First-principles data

Compound; Symmetry; System; Functional; V/N [Å³/atom]; expt.
PtCu2O4; I41/a, #88; -; LDA; 10.1; -
TiNb2TaC4; P2/m, #10; -0.8% isotropic strain within the (010) plane; PBE; 10.9; -
InAg3O2; Pmma; -; MACE-MPA-0 (machine-learned potential); 19.3; -
GaAlN2; Pm, #6; -; r2SCAN; 10.9; -
PtNi5Al2; R-3m, #166; P = 2 GPa; MACE-MPA-0 (machine-learned potential); 12.0; -
YN; P-6m2; -; WC; 14.5; YN (Fm-3m): volume 14.65 Å³/atom (diffraction)
HfZr3S8; P1; -2.4% uniaxial strain along [100]; PBE; 20.5; -
Sr3Nb2TiO9; P-3m1, #164; +1.5% [0001] uniaxial strain; MACE-MPA-0 (machine-learned potential); 13.2; -
indium(III) fluoride; R-3c, #167; P = 8 GPa; PET-OMAD-S (machine-learned potential); 12.5; InF3 (R-3c) at ambient pressure: volume 15.19 Å³/atom (diffraction)
IrCu3Al8; C222, #21; +3% isotropic strain within the (001) plane; r2SCAN; 15.2; -
Ta4WCN4; P3m1, #156; -; LDA; 10.5; -
SnSi5C2; Cm, #8; +1.5% isotropic strain within the (001) plane; MACE-MPA-0 (machine-learned potential); 16.7; -
LaYAl2O6; I-42m, #121; -; PBEsol; 10.4; -
MoTaSi2; Pmm2, #25; P = 2.5 GPa; PBE; 15.0; -
Mo4PtNi3; P4/mmm, #123; -; PET-OMat-S (machine-learned potential); 13.7; -
Pt2PdNiSi4; Pm, #6; P = 8 GPa; PBE; 13.9; -
Ge3Si3N8; Imm2, #44; +2% isotropic strain within the (001) plane; PBEsol; 9.3; -
rutile magnesium difluoride; P42/mnm, #136; -; PBEsol; 10.9; volume 10.88 Å³/atom (diffraction)
rhombohedral AlBiO3; R3c, #161; -; PBE; 11.5; -
MnNF; Pmn21; +2% uniaxial strain along [001]; PBEsol; 10.6; -
Ge3S2Se; P-3m1, #164; -; r2SCAN; 20.5; -
TaMo2N3; P-6m2; -; r2SCAN; 10.2; -
wurtzite cadmium(II) selenide; P63mc, #186; +1.6% isotropic strain within the (0001) plane; PBEsol; 28.7; unstrained CdSe (P63mc): volume 28.05 Å³/atom (diffraction)
PbHfO2S; P4/mmm, #123; P = 9 GPa; LDA; 15.6; -